When trigonal ordered InSe0.25S0.75 in P-3m1 (P-3m1 site ordering, fraction of unlike pairs = 17%) is calculated with r²SCAN+D3(BJ), the hole effective mass (harmonic mean over directions) is 0.323 m_e and the total energy with respect to the P3m1-ordered phase is 0.022 meV atom⁻¹. When triclinic cesium strontium bromide in P1 (1 GPa) is calculated with PBE+D3(BJ) (remark: doubtful), the hole effective mass (harmonic mean over directions) is 1.643 m_e. When Li2AgCl3 in Immm (+0.8% biaxial strain in the (100) plane) is calculated with r²SCAN+D3(BJ), the hole effective mass (harmonic mean over directions) is 1.323 m_e. We ran r2SCAN on orthorhombic ordered Ga0.5Al0.5P in Pmn21 (using the GaAlAs2 cell parameters) and found that its hole effective mass (harmonic mean over directions) is 0.260 m_e. We ran vdW-DF-C09 on orthorhombic ordered W0.25Mo0.75S2 in Imm2 (+0.5% biaxial strain parallel to (010)) and found that its hole effective mass (harmonic mean over directions) is 0.666 m_e. When monoclinic ScInAl2O6 in Cm is calculated with PBE (remark: doubtful), the hole effective mass (harmonic mean over directions) is 3.558 m_e. We ran LDA on monoclinic ZrSnO4 in C2 (remark: doubtful) and found that its hole effective mass (harmonic mean over directions) is 4.222 m_e. We ran PBEsol on trigonal ordered Cd0.5Zn0.5S in P3m1 (+3% biaxial strain parallel to (10-10)) and found that its hole effective mass (harmonic mean over directions) is 0.414 m_e, its total energy per atom referenced to zero strain is 12.53 meV atom⁻¹ and its mean biaxial stress (tension positive) is 3.149 GPa. When 3R-molybdenum disulfide (+0.5% biaxial strain parallel to (0001)) is calculated with PBE, the hole effective mass (harmonic mean over directions) is 0.656 m_e. Experiment gives unstrained MoS2 (2H, P63/mmc) a hole mass of 0.8 m_e (in the basal plane, 20 K, ARPES). We ran r2SCAN on tetragonal ordered Zr0.75Ti0.25O2 in I-42m and found that its hole effective mass (harmonic mean over directions) is 1.711 m_e. When SnO2 in P3121 (+1% biaxial strain in the (10-10) plane) is calculated with PBE (remark: doubtful), the hole effective mass (harmonic mean over directions) is 4.376 m_e. We ran PBEsol on monoclinic GeSi2O6 in C2 (+2.4% axial strain in the [001] direction) (remark: doubtful) and found that its hole effective mass (harmonic mean over directions) is 3.889 m_e. We ran optB88-vdW on tetragonal ZnSn3O4 in P4mm and found that its hole effective mass (harmonic mean over directions) is 0.940 m_e. We ran PBEsol on trigonal InGa5N6 in P3m1 and found that its hole effective mass (harmonic mean over directions) is 0.528 m_e. We ran r2SCAN on tetragonal CaPbZr2O6 in I-42m and found that its hole effective mass (harmonic mean over directions) is 1.289 m_e. When BaSrTi2O6 in P4/mmm (at 1.5 GPa) is calculated with PBE (remark: doubtful), the hole effective mass (harmonic mean over directions) is 1.170 m_e. We ran PBE on monoclinic LaY5O9 in Cm (+1.6% biaxial strain parallel to (001)) (remark: doubtful) and found that its hole effective mass (harmonic mean over directions) is 5.191 m_e. We ran PBEsol on ilmenite-type manganese metagermanate in R-3 (15 GPa) (remark: doubtful) and found that its hole effective mass (harmonic mean over directions) is 2.504 m_e. When half-Heusler ZrCoBi is calculated with PBEsol, the hole effective mass (harmonic mean over directions) is 1.170 m_e. We ran mBJ on monoclinic H2CdSnO4 in Pm (remark: doubtful) and found that its hole effective mass (harmonic mean over directions) is 2.537 m_e. When SnSi3O8 in C2/m is calculated with LDA, the hole effective mass (harmonic mean over directions) is 1.296 m_e. We ran PBEsol on tetragonal rubidium azide in P4/mmm and found that its hole effective mass (harmonic mean over directions) is 2.077 m_e, its Voigt–Reuss–Hill shear modulus is 6.04 GPa, its Hill-averaged Young's modulus is 16.51 GPa, its elastic constant C11 is 33.71 GPa and its elastic constant C12 is 7.10 GPa. We ran PBEsol on HfZrS4 in Pc (on the lattice of HfTiS4) and found that its hole effective mass (harmonic mean over directions) is 0.437 m_e. When MgZrTiO5 in Amm2 is calculated with r2SCAN, the hole effective mass (harmonic mean over directions) is 3.140 m_e.